First-principles data

formula & space group & functional & remark & computed E$_g$ [eV] & measured \\
\hline
LaPtSb & P63/mmc & r2SCAN & - & 0.00 & - \\
Ru$_2$SiO$_6$ & Pnma & r2SCAN & - & 0.22 & - \\
AcAs & P63/mmc & HSE06 & - & 0.56 & - \\
TiO$_2$ & C2 & HSE06 & - & 4.48 & TiO2 (phase not stated): band gap = 3.2 eV (pure) \\
MnNi$_4$Al$_6$ & Immm & PBEsol & - & 0.00 & - \\
Ba$_2$CuCoN$_2$ & P2/c & r2SCAN & - & 0.07 & - \\
FeHfTe$_2$ & P3m1 & r2SCAN & - & 0.00 & - \\
CaLa3Mg5 & Immm & r2SCAN & - & 0.00 & - \\
Zn2P2S6 & C2/m & HSE06 & - & 3.18 & optical gap = 3.4 eV \\
alpha-CF$_4$ & - & HSE06 & - & 11.81 & - \\
Mg$_2$NbN$_3$ & Cmcm & DD-r2SCANH with spin-orbit coupling & - & 1.25 & - \\
Cs$_3$CaInSn$_3$ & Pnma & HSE06 & - & 1.20 & - \\
GaTiSbO6 & P21212 & r2SCAN+rVV10 & - & 2.15 & - \\
HfV$_2$O$_5$ & P2$_1$/c & r2SCAN+U & - & 1.03 & - \\
α-B$_2$O$_3$ & - & HSE06 & - & 8.46 & band gap = 9.0 eV (α, hexagonal) \\
ZnMoO4 & P2/c & r2SCAN & - & 2.53 & band gap = 3.17 eV (powder, diffuse reflectance) \\
HfTa$_2$W$_3$ & R3m & r2SCAN & - & 0.00 & - \\
AlN$_3$ & C2 & r2SCAN & - & 0.92 & - \\
Co$_2$Al & Pnma & r2SCAN & - & 0.00 & - \\
Zr$_2$N$_2$Te & P$\bar{3}$m1 & HSE06 & - & 0.00 & - \\
Ba$_2$CeZrO$_6$ & R$\bar{3}$ & HSE06 & - & 4.27 & - \\
NdYFe2B2 & P4mm & r2SCAN & 4f levels left out & 0.00 & - \\
triclinic GdO$_{4}$Zr & No. 2 & r2SCAN & - & 0.95 & - \\
olivine-type Mg$_2$GeS$_4$ & - & r2SCAN & - & 2.78 & - \\